compound	space group	case	measured	theory	result
wurtzite AlSb	P63mc	-	AlSb (F-43m): smallest direct gap 2.22 eV (single crystal, 300 K, p-type, electroreflectance)	GW (G0W0@PBE)	theoretical minimum vertical band gap 1.519 eV
B2 RuTa	Pm-3m	-	volume 16.19 Å³/atom (diffraction)	PET-OMat-S (machine-learned potential)	V/N 15.9 A^3/atom
Ge1 O4 Sn1	Cmmm, No. 65	-	-	PBE	theoretical VBM–CBM gap 1.01 eV
B7 In1 N8	Amm2, No. 38	-	-	rev-vdW-DF2	V/N 10.0 A^3/atom
Fe2 Mn1 Ni7 Pt2	Pmm2, No. 25	-	-	PBE	V/N 12.1 A^3/atom
Al2 Ga2 O8 Si1	C2/m, No. 12	-0.8% uniaxial deformation along [100]	-	PET-OMat-S (machine-learned potential)	V/N 10.1 A^3/atom
S8 V1 Zr3	-	nanosheet	-	PBEsol	mean NN distance 2.452 Å; vertical distance between the top and bottom atoms 2.999 Å; cell length a 7.060 Å; average distance from the Zr site to its 6 nearest neighbors 2.537 Å
Br2 Ge3 I4	P-3m1, No. 164	biaxially strained by +1% in the (0001) plane	-	rev-vdW-DF2	strain component in the direction normal to (0001) -0.788 %
Cs1 P2 Ti2	I4/mmm, No. 139	-	-	PET-OMat-S (machine-learned potential)	heat of formation -0.82 eV/atom
InTe	C2/m	-	InTe (tetragonal TlSe-type, I4/mcm): band gap 0.4 eV (77 K, scanning tunnelling spectroscopy)	r2SCAN+D3(BJ)	theoretical minimum vertical band gap 0.460 eV
B2 RuAl	Pm-3m, No. 221	biaxially strained by +2% in the (111) plane	unstrained RuAl (Pm-3m): volume 13.39 Å³/atom (diffraction)	CHGNet 0.3.0 (machine-learned potential)	V/N 13.7 A^3/atom
Cu2Sb-type MnAlGe	P4/nmm	-2% uniaxial strain along [001]	unstrained MnAlGe (Cu2Sb type, P4/nmm): saturation moment per atom 0.567 μB (spontaneous moment)	PBE	total magnetic moment per atom 0.59 Bohr magnetons per atom